Crystal & Space group & System & Functional & Remark & Result & lab value \\
\hline
Cr5P4I4 & P3m1 & Te substituting for I (3-fold site), 1-in-8 replacement & DFT (LDA) & - & density of states within about 0.4 eV of the Fermi level 0.366 states/eV per atom; spin polarisation near the Fermi level 38.38 %; net spin moment of the cell 24.81 μB; largest spin moment on one atom 3.014 μB & - \\
(010)-oriented ordered Sn0.5Si0.5O2 surface & Cmmm & 13.0 Å thick layer & rigid-ion Morse (force field) & - & surface energy 1.94 J/m² & - \\
Mo2N & P6_3/mmc & - & DFT (PBE) & - & volume 12.2 Å³ per atom & Mo2N (I41/amd): volume = 11.76 Å³/atom (diffraction) \\
ZrTiO4 & Pmc21 & P substituting for O (next to 2 Zr), 6.25% P & B3LYP & doubtful & theoretical widest gap near the Fermi level 2.249 eV & undoped ZrTiO4 (alloy, Pbcn): band gap = 3.65 eV (diffuse reflectance at room temperature) \\
NiCoIrSi6 & Imm2 & - & DFT (PBEsol) & - & volume 13.6 Å³ per atom & - \\
In4NAs2Sb & Pmm2 & C substituting for As (site 1 of 2), 25% C doping & DFT (r2SCAN) & - & density of states within about 0.4 eV of the Fermi level 0.178 states/eV per atom & - \\
SnMoS4 & Cm & - & DFT (r2SCAN) & - & density of states within about 0.2 eV of the Fermi level 0.299 states/eV per atom & - \\
CsBiO3 & Pm-3m & - & r2SCAN+D4 & - & density of states within about 0.4 eV of the Fermi level 0.374 states/eV per atom & - \\
cuprite (Cu2O) & - & (111) face, 12.5 Å thick layer & HSE03 & - & theoretical smallest direct gap 1.506 eV & bulk Cu2O (Pn-3m): band gap = 2.1 eV (298 K) \\
ordered Sn0.5Ge0.5O2 & Pmmm & - & SevenNet-0 (machine-learned potential) & - & shear modulus (Hill average) 93.05 GPa; Young's modulus (Hill average) 239.9 GPa; Poisson's ratio (Hill average) 0.289; longitudinal speed of sound in a polycrystal 7.067 km/s; transverse speed of sound in a polycrystal 3.848 km/s; elastic Debye temperature 570.4 K & - \\
(11-20)-oriented ordered Hg0.5Cd0.5 surface & R-3m & 3.5 Å thick layer & DFT (PBE) & - & work function 3.83 eV & - \\
(11-20)-oriented ordered Cd0.5Zn0.5S surface & R3m & 11.8 Å thick layer & DFT (PBEsol) & - & ionization energy 5.99 eV & - \\
Ge2STe & Cm & In substituting for Ge (site 4 of 4), 1 in 16 & DFT (PBE) & doubtful: it includes the strain energy of another functional's geometry & substitution energy -0.01 eV & - \\
VSe2 & P-3m1 & 2D form, 1 ML & r2SCAN+D3(BJ) & - & work function 5.14 eV & VSe2 (P-3m1): work function = 5 eV (film, 1 layer, 300 K, synchrotron photoemission) \\
Al2SeS & - & Br substituting for Se in a sheet, 1 in 9 & PBE+D3(BJ) & doubtful: it includes the strain energy of another functional's geometry & substitution energy 0.79 eV & - \\
WVS2Se2 & P3m1 & As substituting for S (next to 3 W), 12.5% As doping & PBE+D3(BJ) & - & density of states within about 0.4 eV of the Fermi level 0.428 states/eV per atom; spin polarisation near the Fermi level -18.94 %; net spin moment of the cell 3.024 μB; largest spin moment on one atom 0.648 μB & - \\
(010)-oriented ordered Hf0.5Zr0.5H2 surface & C2/m & 3.5 Å thick layer & PET-MAD-S 1.6 (machine-learned potential) & - & surface energy 1.52 J/m² & - \\
(110)-oriented ordered Ta0.5Nb0.5C surface & P4/mmm & 6.7 Å thick layer & DFT (PBEsol) & - & density of states within about 0.2 eV of the Fermi level 0.395 states/eV per atom & - \\
(110)-oriented SiSe2 surface & I-42d & 6.3 Å thick layer & HSE06@PBE & - & theoretical band gap 2.76 eV & bulk SiSe2 (phase not stated): band gap = 2.4 eV \\
TaNbN2 & P-6m2 & neutral Ta-on-Nb antisite, 36-atom cell & rev-vdW-DF2 & - & density of states within about 0.4 eV of the Fermi level 0.084 states/eV per atom & - \\
Ga2Al2GeO8 & C2/m & N substituting for O (next to 1 Ga and 2 Ge), 1-in-16 replacement & DFT (PBEsol) & - & net spin moment of the cell 1 μB; largest spin moment on one atom 0.577 μB & - \\
MgZnO2 & R3m & Ni substituting for Zn, 1 in 7 & PBE+U & doubtful & theoretical widest gap near the Fermi level 1.458 eV & Mg0.5Zn0.5O (alloy): band gap = 4.5 eV (film) \\
InAlPAs & Pmm2 & neutral In vacancy, 32-atom cell, from the pure elements & SevenNet-l3i5+D3(BJ) (machine-learned potential) & - & formation energy 2.46 eV & - \\
In2Ga3Al2As7 & P1 & - & DFT (PBEsol) & - & lattice constant a 4.102 Å; lattice constant b 7.089 Å; lattice constant c 12.31 Å & - \\
(10-10)-oriented CoNi2Al3 surface & P-3m1 & 14.0 Å thick layer & DFT (PBE) & - & density of states within about 0.2 eV of the Fermi level 0.613 states/eV per atom & - \\
alpha-cristobalite SiO2 & P41212 & (100) surface, 5.0 Å film & HSE06@PBE & - & electron affinity 2.29 eV & SiO2 (phase not stated): electron affinity = 0.9 eV \\
ordered W0.5Mo0.5O3 & P2_1/m & N substituting for O (site 2 of 6), 8.33% N doping & DFT (r2SCAN) & - & net spin moment of the cell 1 μB; largest spin moment on one atom 0.550 μB & - \\
ScInAl2N4 & P3m1 & - & hybrid DFT (HSE06) & - & theoretical smallest direct gap 2.698 eV & - \\
Ge3Bi2Te6 & Cm & - & r2SCAN+rVV10 & - & density of states within about 0.4 eV of the Fermi level 0.167 states/eV per atom & - \\
Cd2ZnTe3 & I-4m2 & - & PET-MAD-S 1.6 (machine-learned potential) & - & formation energy -0.58 eV per atom & - \\
Ge2SiN4 & I-42d & Sb substituting for Ge, 1 in 8 & DFT (r2SCAN) & - & substitution energy 3.63 eV & - \\
(11-20)-oriented ScCdInO4 surface & R3m & 3.5 Å thick layer & DFT (PBE) & - & ionization energy 6.00 eV & - \\